Calculated properties

r²SCAN run on NbIrCuGa (space group F-43m) finished: electron density of states mass = 0.78 m_e, effective density of conduction states at 300 K = 1.7e+19 per cm³, distance to the next conduction band = 0.16 eV, hole mass = 1.1 m_e, hole density of states mass = 4.8 m_e, effective density of valence states at 300 K = 2.7e+20 per cm³
r²SCAN run on Ta2Zn3Ge (space group No. 194) finished: states at the Fermi level per eV per atom of its element (Ta 5d) = 0.54, states at the Fermi level per eV per atom of its element (Zn 3d) = 0.012, states at the Fermi level per eV per atom of its element (Ge 4s) = 0.009, states at the Fermi level per eV per atom of its element (Ge 4p) = 0.12
r²SCAN+rVV10 run on In7SnBi5 (space group No. 8) finished: field gradient Vzz (Sn) = -1.71 ×10²¹ V/m², field gradient's asymmetry (Sn) = 0.50
r²SCAN+U+rVV10 run on Cs3RbMn2Cl9 (space group P-3m1) finished: states at the Fermi level per eV per atom of its element (Mn 3d) = 0.48, states at the Fermi level per eV per atom of its element (Cl 3p) = 0.21
r²SCAN+U run on EuCu3Fe4O12 (space group No. 204) finished: volume = 10.1 Å³ per atom; vs measured: volume 10.02 Å³/atom (100 K, diffraction)
r²SCAN+U run on FeSeO4 (space group Pmn21) finished: mean Bader basin volume (Fe) = 10.1 Å³, mean Bader basin volume (Se) = 8.1 Å³, mean Bader basin volume (O) = 13.7 Å³
r²SCAN+rVV10 run on Cd(N2H5)2(SO4)2 (space group No. 2) finished: volume = 8.9 Å³ per atom; vs measured: volume 9.10 Å³/atom (120 K, diffraction)
HSE run on C17H19IN2O (space group No. 2) finished: calculated least direct gap = 3.02 eV, calculated band gap with spin-orbit coupling = 2.99 eV, calculated least direct gap with spin-orbit coupling = 3.02 eV